{"compound": "Fe6Zn", "space_group": "#12", "method": "r²SCAN", "remark": "the magnetic order is undecided", "largest local moment [Bohr magnetons]": 2.81, "magnetization [T]": 2.20, "magnitude of the spin polarisation P at the Fermi energy [%]": 59, "energy gain of the FM state over the most stable alternative spin configuration [meV per magnetic atom]": 1}
{"compound": "AuGaHfO3", "space_group": "#14", "method": "r2SCAN+rVV10", "V/N [Å³ per atom]": 13.2}
{"compound": "anatase TiO2", "space_group": "#141", "method": "r2SCAN+U", "shear modulus G [GPa]": 62, "E [GPa]": 170, "experiment": "TiO2 (P42/mnm): shear modulus = 111.6 GPa (Hill average of measured elastic constants); TiO2 (rutile, P42/mnm): Young's modulus = 283 GPa (ceramic)"}
{"compound": "V3AsO8", "space_group": "P-421m", "method": "r2SCAN+U", "ρ_calc [g/cm³]": 5.07, "ΔE vs. competing phases [meV atom⁻¹]": 5, "density of states at the Fermi energy [per eV per atom]": 0.17}
{"compound": "SnSi3", "space_group": "#5", "method": "r²SCAN", "ρ_calc [g/cm³]": 3.40, "ΔE vs. competing phases [meV atom⁻¹]": 62, "cohesive energy per atom [eV per atom]": 4.25}
{"compound": "Fe3CoB3", "space_group": "#119", "method": "r²SCAN", "largest local moment [Bohr magnetons]": 2.69, "magnetization [T]": 1.31, "magnitude of the spin polarisation P at the Fermi energy [%]": 26, "energy gain of the FM state over the most stable alternative spin configuration [meV per magnetic atom]": 6}
{"compound": "Y3WN5", "space_group": "#215", "method": "r²SCAN", "net magnetic moment μ [μB per atom]": 0.00}
{"compound": "Li2Cu5AsCl", "space_group": "P4/nmm", "method": "HSE", "calculated band gap [eV]": 0.00}
{"compound": "SrCoSb2S5", "space_group": "P21/c", "method": "r²SCAN", "V/N [Å³ per atom]": 24.7}
{"compound": "Ti2Mn3Sb", "space_group": "#164", "system": "double counting: fixed, bands: pbesol, kelvin: 600", "method": "PBEsol+DMFT at 600 K with a fixed double counting, paramagnetic", "paramagnetic DMFT band gap [eV]": 0.0, "m*/m_band (DMFT)": 2.85, "Sommerfeld coefficient γ per formula unit from DMFT [mJ/(mol K²)]": 37.9, "largest long-lived local moment of the paramagnet along a single axis from dynamical mean-field theory [Bohr magnetons]": 1.91, "maximum DMFT instantaneous local moment √⟨m_z²⟩ [Bohr magnetons]": 2.64}
{"compound": "Hf2Co3Si", "space_group": "P63/mmc", "method": "r²SCAN", "ρ_calc [g/cm³]": 11.70, "ΔE vs. competing phases [meV atom⁻¹]": 43, "cohesive energy per atom [eV per atom]": 5.80, "density of states at the Fermi energy [per eV per atom]": 0.74}
{"compound": "Mn2Sc2S5", "space_group": "#12", "method": "r2SCAN+rVV10", "largest local moment [Bohr magnetons]": 4.32, "magnetization [T]": 0.00, "energy gain of the FM state over the most stable alternative spin configuration [meV per magnetic atom]": -48.2}
{"compound": "ScZn2Ge3", "space_group": "#139", "method": "r²SCAN", "V/N [Å³ per atom]": 18.6}
{"compound": "Fe2IrBe", "space_group": "#131", "method": "r2SCAN with spin-orbit coupling in second variation", "r2SCAN orbital moment on the atom with the largest magnetic moment [Bohr magnetons]": 0.069}
{"compound": "HfTaN3", "space_group": "#62", "system": "(1 0 1) facet", "method": "r²SCAN", "VBM depth below vacuum [eV]": 6.05}
{"compound": "NiAu2As2", "space_group": "#164", "method": "r2SCAN+rVV10", "ΔHf [eV per atom]": 0.09}